DFT results

tetragonal Ac2Hf2O5S2 (I4/mmm, #139) / r²SCAN / ρ: 7.71 g cm⁻³ / signed distance to the hull of all other phases (positive above): 5 meV atom⁻¹ / cohesive energy per atom: 7.05 eV per atom
cubic Cr5O12 (P2_13, #198) / r2SCAN+U / E_f: -1.83 eV per atom; vs lab value: Cr5O12 (Pbcn): formation enthalpy = -2888.9 kJ/mol, or -1.7613 eV/atom (298 K)
hexagonal Cs3Ga2Sb3 (P-62m, #189) / r2SCAN+rVV10 / total magnetic moment per atom: 0.00 μB per atom
orthorhombic Rh2Sb (Pnma, #62) / r²SCAN / volume per atom: 16.1 Å³ per atom; vs lab value: volume = 15.89 Å³/atom (diffraction)